{"compound": "Pb8SeTe7", "space_group": "C2/m", "method": "DFT (PBE)", "a-axis lattice constant [Å]": 30.25, "cell length b [Å]": 4.614, "c [Å]": 7.992, "density [g/cm^3]": 7.861, "average nearest-neighbor distance ⟨dNN⟩ [Å]": 3.234, "angle between the a and c axes of the conventional cell [degrees]": 95.03}
{"compound": "Li4SrSe2I2", "space_group": "P4/mmm", "system": "-2% [110] uniaxial strain", "method": "DFT (PBEsol)", "average strain perpendicular to the loading direction [%]": 0.533}
{"compound": "TiSnAs2S2", "space_group": "Imm2", "method": "optB88-vdW", "cell volume per atom [Å3/atom]": 21.2}
{"compound": "Mg2CdZnO4", "space_group": "P4mm", "system": "+0.8% [110] uniaxial strain", "method": "DFT (PBEsol)", "a-axis lattice constant [Å]": 3.116, "c [Å]": 8.756, "density [g/cm^3]": 5.674, "average nearest-neighbor distance ⟨dNN⟩ [Å]": 2.091, "smallest first-neighbour distance of oxygen [Å]": 2.030, "distance from oxygen to the furthest atom in its first coordination sphere [Å]": 2.384}
{"compound": "Sn3SiO8", "space_group": "R-3", "system": "+3% biaxial strain in the (10-10) plane", "method": "DFT (PBE)", "computed lowest direct bandgap [eV]": 0.568}
{"compound": "SnMoO5", "space_group": "Pm", "method": "r2SCAN meta-GGA", "computed lowest direct bandgap [eV]": 1.413}
{"compound": "cubic LaAlO3", "space_group": "Pm-3m", "system": "-3% uniaxial strain along [111]", "method": "DFT (PBEsol)", "minimum optical phonon frequency ω_min at the Γ point (imaginary modes negative) [cm⁻¹]": 149.4}
{"compound": "alpha-Sn", "method": "DFT-LDA", "remark": "without LO-TO splitting", "highest optical phonon frequency at Γ [cm⁻¹]": 187, "experiment": "Sn (diamond cubic (alpha-Sn), Fd-3m): highest zone-centre phonon 198 cm⁻¹ (film, 300 K, Raman spectroscopy)"}
{"compound": "Lu2In3Zn3", "space_group": "Pmm2", "method": "PET-OMAD-S (machine-learned potential)", "formation energy from the elements [eV per atom]": -0.29}
{"compound": "Ba2S3", "space_group": "I41md", "system": "+3% [001] uniaxial strain", "method": "SevenNet-0+D3(BJ) (machine-learned potential)", "cell volume per atom [Å3/atom]": 28.7}
{"compound": "Mn4FeNi5", "space_group": "P4/mmm", "method": "r2SCAN meta-GGA", "computed energy gap [eV]": 0.00}
{"compound": "Al4TeSe2S", "space_group": "P3m1", "system": "applied [1-100]–[0001] shear of +2.25%", "method": "PET-OMAD-S+D3(BJ) (machine-learned potential)", "remark": "without LO-TO splitting", "highest optical phonon frequency at Γ [cm⁻¹]": 459}